First-principles data

formula & symmetry & method & result & experiment \\
\hline
monoclinic Pb2O3 & P21/c & r²SCAN0 & volume per atom 15.3 A^3/atom & volume 15.28 Å³/atom (diffraction) \\
monoclinic GaTe & - & HSE06, corrected for spin-orbit coupling & computed smallest valence-to-conduction band separation at the same k-point 1.92 eV & band gap 1.8 eV (0 K) \\
CdI2-type GeI2 & P-3m1 & HSEsol & computed smallest valence-to-conduction band separation at the same k-point 2.61 eV & band gap 2.59 eV (optical measurement) \\
orthorhombic HgCl2 & Pnma & r²SCAN+rVV10 & formation energy -0.84 eV/atom & formation enthalpy -55 kcal/mol (HgCl2 type, 298 K) \\
cubic Laves phase NdIr2 & - & r²SCANh & formation energy -0.82 eV/atom & formation enthalpy -203 kJ/mol (give or take 0.016, by direct synthesis calorimetry) \\
marcasite RuP2 & - & vdW-DF3-opt2 & formation energy -0.65 eV/atom & - \\
tetragonal Be4B & P4/nmm & PET-OMat, Reuss's bound at 300 K, on a structure that the potential relaxed and DFT didn't & incompressibility 125 GPa & bulk modulus 123 GPa (298 K, adiabatic) \\
BaSrTi2O6 & Fm-3m & PBE+D3 & volume per atom 12.3 A^3/atom & - \\